DFT results

compound, symmetry, system, functional, remark, result, experimental value
trigonal Pd₂PtHfTe₈, No. 156, "neutral Teᵢ, 36-atom supercell", r2SCAN, -, largest displacement magnitude among host-lattice atoms 0.872 angstrom, -
hexagonal Pb₃Zr₅P, No. 193, "Se_P, 1/4 substitution", HSE06, -, substitutional energy 0.41 eV, -
Heusler AlCu₂Sc, -, "neutral Cu_Al, 32-atom supercell", PBEsol, -, electronic DOS in a window of about ±0.4 eV centered on the Fermi energy 0.445 states/eV per atom, -
cubic SnIrMnTi, No. 216, -, HSE06, -, calculated band gap Eg 1.26 eV, -
orthorhombic GaS, No. 58, "(001) surface, film 10.9 angstroms in thickness", PBEsol, -, ionization energy 5.51 eV, GaS (P63/mmc): ionisation energy = 6.5 eV (ultraviolet photoemission in ultrahigh vacuum)
cubic Tl₂PdF₆, No. 225, "(110) surface, film 12.1 angstroms in thickness", HSE06, -, average distance from each atom to its closest neighbor 2.131 angstrom; extent of the slab's atomic coordinates along the surface normal 11.58 angstrom; shortest nearest-neighbor distance 1.897 angstrom, -
monoclinic Ga₇AlGe₄O₂₀, No. 3, -, LAK, doubtful: it includes the strain energy of another functional's geometry, enthalpy of mixing ΔH_mix from the Pnnm end members Ga₂GeO₅ and Al₂GeO₅ 2.833 meV/atom, -
TiSn4Se10, P-3m1, -, r2SCAN+D3(BJ), -, a-axis lattice constant 3.777 angstrom; cell parameter along the c axis 30.95 angstrom, -
tetragonal ZnHgS₂, No. 115, "Ga_Hg, 1/8 substitution", r2SCAN+rVV10, -, substitutional energy -0.34 eV, -
Sc3RuGa2Al3, P31m, "neutral H interstitial, 27-atom cell, from the pure elements", PBEsol, doubtful: a label or description may not fit the structure that was computed, defect formation energy -0.43 eV, -
SrAu4Sb, F-43m, -, PBEsol, -, electronic DOS in a window of about ±0.4 eV centered on the Fermi energy 0.338 states/eV per atom, -
orthorhombic SiS, No. 36, "2D form, 1-layer slab", HISS, doubtful: this k-mesh is coarse for a metal, conduction band minimum below the vacuum level 4.50 eV, -
tetragonal PtCo₂Si₂, No. 127, -, PBEsol, -, ΔHf -0.58 eV atom⁻¹, -
tetragonal RhIr₂, No. 139, "(100) surface, film 6.7 angstroms in thickness", r2SCAN, -, surface energy 2.93 J/m^2, -
tetragonal SnAu₃Pd₄, No. 139, "(100) surface, film 8.4 angstroms in thickness", rev-vdW-DF2, -, workfunction 5.19 eV, -
La4CuO7, C2/m, -, MACE-MPA-0 (machine-learned potential), -, ΔHf -3.14 eV atom⁻¹, -
tetragonal Al₇AuLa₂, No. 99, "neutral V_Au, supercell size: 40 atoms, reference: pure elements", r2SCAN, -, defect formation energy 2.53 eV, -
orthorhombic PdRu₅Zr₆, No. 71, "(001) surface, film 13.8 angstroms in thickness", vdW-DF3-opt2, -, workfunction 4.30 eV, -
Fe9PtPd2, P-3m1, "(0001) surface, 6.4 Å film", PBEsol, -, electronic DOS in a window of about ±0.2 eV centered on the Fermi energy 1.290 states/eV per atom; highest spin moment of any atom 2.856 μ_B, -
tetragonal Rh₃Ti₂Mg, No. 123, -, r2SCAN+rVV10, -, electronic DOS in a window of about ±0.4 eV centered on the Fermi energy 0.742 states/eV per atom, -
AgCuSnTe3, P21/m, "neutral Te-on-Ag antisite, 24-atom cell, from the pure elements", LDA, doubtful: it includes the strain energy of another functional's geometry, defect formation energy 0.18 eV, -
monoclinic Bi₂Sb₂S₃Te₃, No. 6, "2D form, 1-layer slab", r2SCAN+D3(BJ), -, average distance from each atom to its closest neighbor 2.783 angstrom; thickness between the outermost atoms 7.563 angstrom; a-axis lattice constant 4.130 angstrom; unit-cell parameter b 7.138 angstrom, -
rhombohedral Pd₃IrAs₈, No. 148, "(0001) surface, film 10.4 angstroms in thickness", PET-MAD-S 1.6 (machine-learned potential), -, surface energy 1.35 J/m^2, -
orthorhombic Ru₂LaB₂, No. 70, "(010) surface, film 6.8 angstroms in thickness", PBEsol, -, calculated band gap Eg 0.00 eV, -
orthorhombic WP₂, -, "Mg_W, 1/12 substitution", HSE06, -, electronic DOS in a window of about ±0.4 eV centered on the Fermi energy 0.144 states/eV per atom, -
orthorhombic PtCu₄Ca₂Ge₃, No. 21, "Si_Ge (4-fold site), 1/9 substitution", r2SCAN+SOC, -, electronic DOS in a window of about ±0.4 eV centered on the Fermi energy 0.382 states/eV per atom, -
monoclinic SnNiCu₂O₄, No. 10, "neutral V_Ni, 32-atom supercell", r2SCAN, -, average outward relaxation of the first-neighbor shell around the defect 0.207 angstrom; largest displacement magnitude among host-lattice atoms 0.281 angstrom, -
monoclinic AlGa₃B₄N₈, No. 8, "neutral V_Ga (site 1 of 2), 32-atom supercell", r2SCAN, -, M_tot per cell 3 μ_B; highest spin moment of any atom 0.539 μ_B, -
Ga6N2P3As, P3m1, -, HSE12, -, calculated energy gap between occupied and unoccupied states 0.000 eV, -
tetragonal NiV, No. 129, "Co_Ni, 1/16 substitution", r2SCAN, -, substitutional energy 0.31 eV, -
PdYBC, -, "(100)-oriented film, ~9 Å thick, indexed on the ordered crystal's axes, outermost Pd replaced by Pt", AM05, -, electronic DOS in a window of about ±0.2 eV centered on the Fermi energy 0.250 states/eV per atom, -
RbKMgH4, I4mm, "neutral Rb-on-K antisite, 63-atom cell, from the pure elements", HSE06, doubtful: it includes the strain energy of another functional's geometry, defect formation energy 0.08 eV, -